Simulation summary

## SnZrS4 (space group I-4)
MACE-MPA-0 (machine-learned potential) results
remark: doubtful: it relaxed to a cell whose proportions differ from the given one's by over 8%; without LO-TO splitting
highest phonon wavenumber at q = 0 (without LO–TO splitting): 357 cm^-1

## TaP (space group I41md), shear strain of +3.38% between the [100] and [001] directions
r2SCAN results
remark: without LO-TO splitting
highest phonon wavenumber at q = 0 (without LO–TO splitting): 412 cm^-1
experimental value: unstrained TaP (I41md): highest zone-centre phonon 411 cm⁻¹ (single crystal, Raman at room temperature)

## ZnGeN2 (space group P3m1), +1.5% isotropic strain within the (0001) plane
PBEsol results
remark: without LO-TO splitting
highest phonon wavenumber at q = 0 (without LO–TO splitting): 754 cm^-1
experimental value: unstrained ZnGeN2 (Pna21): highest zone-centre phonon 785.9 cm⁻¹ (single crystal, polarized micro-Raman)

## AlY2InN4 (space group P-4m2)
PET-OMat-S (machine-learned potential) results
remark: without LO-TO splitting
highest phonon wavenumber at q = 0 (without LO–TO splitting): 602 cm^-1

## Nb2Ge (space group P-3m1)
PBEsol results
remark: without LO-TO splitting
highest phonon wavenumber at q = 0 (without LO–TO splitting): 280 cm^-1

## 2H-SnS2 (space group P-3m1)
PBE+D3(BJ) results
remark: without LO-TO splitting
highest phonon wavenumber at q = 0 (without LO–TO splitting): 335 cm^-1
experimental value: highest zone-centre phonon 339 cm⁻¹ (single crystal, room-temperature far-infrared reflectivity)

## Mn2HF (space group P-4m2)
MACE-MPA-0 (machine-learned potential) results
remark: doubtful: it relaxed to a cell whose proportions differ from the given one's by over 8%; without LO-TO splitting
highest phonon wavenumber at q = 0 (without LO–TO splitting): 913 cm^-1

## SnPbO3 (space group P4mm), lattice fixed to that of PbTiO3
PBE results
remark: doubtful: it relaxed to a cell whose proportions differ from the given one's by over 8%; without LO-TO splitting
highest phonon wavenumber at q = 0 (without LO–TO splitting): 686 cm^-1